DFT results

Calculations on La2CCl in R-3m with DFT (PBEsol) yield a volume of 22.7 Å³/atom. In the lab, La2CCl (R-3m) shows a volume of 23.54 Å³/atom (diffraction).

Calculations on Li3Au in Fm-3m with DFT (PBEsol) (remark: doubtful) yield a volume of 15.0 Å³/atom. When Li3Au (Fm-3m) is measured, the volume is 15.64 Å³/atom (diffraction).

Calculations on α-silicon nitride (-0.5% isotropic strain within the (0001) plane) with PET-MAD-S 1.6 (machine-learned potential) yield a volume of 10.4 Å³/atom. When unstrained Si3N4 (P31c) is measured, the volume is 10.49 Å³/atom (diffraction).

Calculations on NaCrO2 in C2/m (-1.5% biaxial strain in the (001) plane) with MACE-MPA-0 (machine-learned potential) (remark: doubtful) yield a volume of 10.6 Å³/atom.